Calculated properties

Formula & Symmetry & System & measured & Method & Remark & Result \\
\hline
WGe2 & I4/mmm & +1.5% uniaxial strain along [001] & - & PBE+SOC & - & density of states within about 0.2 eV of the Fermi level 0.303 states/eV per atom; mean Fermi velocity 4.645 10⁵ m/s \\
CdZn3Te4 & Cm & at 12 GPa & - & GGA-PBE & - & density 6.992 g/cm³; mean distance to the nearest neighbour 2.541 Å \\
Ag & Fm-3m & - & volume = 17.05 Å³/atom (293 K, diffraction) & GGA-PBEsol & - & volume 16.6 Å³/atom \\
CdSSeZn & P3m1 & +1.5% biaxial strain parallel to (11-20) & - & LDA & - & volume 23.1 Å³/atom \\
Co3PtSi4 & Amm2 & - & - & GGA-PBEsol & - & volume 11.8 Å³/atom \\
ordered PdSi0.25Ge0.75 & I4mm & - & - & r²SCAN & - & volume 15.4 Å³/atom \\
rock-salt sodium fluoride & Fm-3m & - & band gap = 11.5 eV & GW (G₀W₀@PBE) & - & calculated band gap 10.64 eV \\
CoNiPt2Si8 & R3m & - & - & RPBE & doubtful: it includes the strain energy of another functional's geometry & formation energy -0.36 eV/atom \\
GeSe & - & sheet, +0.8% biaxial strain in its plane & - & GGA-PBE & - & hole mass (harmonic mean over directions) 0.141 m_e \\
SiYb & Cmcm & -0.8% uniaxial strain parallel to [100] & - & GGA-PBEsol & without LO-TO splitting & highest zone-center phonon 394 cm-1 \\
ScIn2GaO6 & R3 & -2% biaxial strain in the (0001) plane & - & MACE-MPA-0 (machine-learned potential) & - & volume 11.8 Å³/atom \\
PdCoNi6 & P4/mmm & - & - & MACE-MPA-0 (machine-learned potential) & - & bulk modulus 207 GPa \\